DFT-r2SCAN predicts that InRhU (space group No. 189) (+1.5% biaxial strain parallel to (0001), zero out-of-plane strain) has a theoretical E_gap of 0.00 eV.
B3PW91 gives MoLi2Se4 (space group No. 227) a theoretical E_gap of 1.46 eV.
r2SCAN+D3(BJ)-ATM gives Zn6TiY5 (space group No. 71) a theoretical E_gap of 0.00 eV.
rMS-RPBEl gives HfTa4Fe (space group C2/m) a theoretical E_gap of 0.00 eV.
DFT-HSE06 predicts that Ni2SiO4 spinel (uniaxial [111] strain of -1%) (remark: doubtful: two programs disagree under PBEsol) has a theoretical E_gap of 4.59 eV.
B1WC gives β-InSe (at 0.5 gigapascals) a theoretical E_gap of 1.22 eV. As measured, InSe (P63/mmc) has a band gap of 1.34 eV (as the energy of the lowest free exciton, at 17 K, by optical absorption, on a single crystal).
HISS predicts that IrFeLaAsP (space group No. 21) has a theoretical E_gap of 0.00 eV.
HSE06+D3(BJ) gives C4MnNO5 (space group No. 15) a theoretical E_gap of 3.50 eV.
r2SCAN0 gives FeS6F2 (space group No. 2) ((001)-layered antiferromagnetic order) a theoretical E_gap of 3.46 eV.
r2SCAN+D3(BJ) predicts that CH7N7O4 (space group No. 7) (at 2 gigapascals) has a theoretical E_gap of 2.22 eV.
HSE12s predicts that In2CuAg2Pt (space group No. 156) has a theoretical E_gap of 0.00 eV.
DD-r2SCANH predicts that ZnSiO3 (space group No. 72) (uniaxial [001] strain of -1%) has a theoretical E_gap of 7.82 eV.
DFT-r2SCAN gives CoFe2 (space group No. 164) ((0001) biaxial strain, ε = -1.2%) a theoretical E_gap of 0.00 eV.
DFT-HSE06 gives PbSb2O6 (space group No. 51) a theoretical E_gap of 3.26 eV. Experimentally, PbSb2O6 (P-31m) has an optical gap of 3.54 eV (taking the edge as indirect, at an unstated temperature, by diffuse reflectance, on a powder).
DFT-HSE06 predicts that Ti3Fe4Ga (space group P4/mmm) (+4.5% biaxial strain in the (001) plane) has a theoretical E_gap of 0.00 eV.
DFT-HSE06 predicts that MoPt (space group Pmma) (-0.5% uniaxial strain along [100]) has a theoretical E_gap of 0.00 eV.
vdW-DF-cx predicts that titanite-type CaGe2O5 (space group No. 15) has a theoretical E_gap of 2.69 eV.
LAK predicts that GaLuLa6O (space group No. 216) has a theoretical E_gap of 0.00 eV.
DFT-HSE06 predicts that Sn4InNi2Au (space group No. 164) (+1% biaxial strain parallel to (11-20), zero out-of-plane strain) has a theoretical E_gap of 0.00 eV.
DFT-HSE06 gives BaRu2SiP (space group I4mm) (-1% uniaxial strain along [001]) a theoretical E_gap of 0.00 eV.
DFT-PBEsol predicts that In4CuAu2 (space group No. 166) has a theoretical E_gap of 0.00 eV.
r2SCANh predicts that Ba2LaTaO6 (space group R-3) (remark: doubtful: the cell's symmetry or starting geometry may have kept it from a lower structure) has a theoretical E_gap of 5.02 eV.
DFT-HSE06 predicts that InNb3N (space group No. 63) has a theoretical E_gap of 0.00 eV.
HISS predicts that SnAlRu3Y (space group No. 191) has a theoretical E_gap of 0.00 eV.
HSE06+D3 gives C14H14I2N2OZn (space group No. 2) a theoretical E_gap of 2.90 eV.
rVV10 gives NbZrSe3Te (space group No. 6) ((001) biaxial strain, ε = -1.5%) a theoretical E_gap of 0.00 eV.
GAM gives Ga4CuRu5 (space group No. 123) a theoretical E_gap of 0.00 eV.
HSE06+D3(BJ) gives As10Te3 (space group No. 166) (at 6 gigapascals) a theoretical E_gap of 0.00 eV.
HSEsol gives tetragonal ZrOS (space group No. 129) a theoretical E_gap of 1.46 eV.
HSE12 predicts that NiPt2Co3Mo2 (space group No. 119) has a theoretical E_gap of 0.00 eV.
LDA+SOC gives La2SiBr2 (space group No. 164) a theoretical E_gap of 0.17 eV.
vdW-DF3-opt1 predicts that Ca3Cu7MgZn (space group R-3m) (R-3m order with 100% unlike pairs) has a theoretical E_gap of 0.00 eV.